{"formula": "post-perovskite magnesium metagermanate", "sg": "Cmcm", "case": "+1% (010) biaxial strain", "xc": "HSE", "theoretical band gap [eV]": 4.53, "lab value": "unstrained MgGeO3 (Pbca): optical gap 5.68 eV (polycrystal, 295 K, diffuse reflectance)"}
{"formula": "InTl₂ScCl₆", "sg": "R3", "case": "uniaxial strain ∥ [11̄00]: +3%", "xc": "TASK", "theoretical band gap [eV]": 3.39}
{"formula": "ZnSrOTe", "sg": "P6₃mc", "case": "-1.5% (101̄0) biaxial strain", "xc": "HSE", "theoretical band gap [eV]": 2.94}
{"formula": "MoWS₄", "sg": "P6̄m2", "xc": "N12-SX", "theoretical band gap [eV]": 1.36, "lab value": "MoWS4 (alloy, P63/mmc): band gap 1.4 eV (photoluminescence at ambient conditions)"}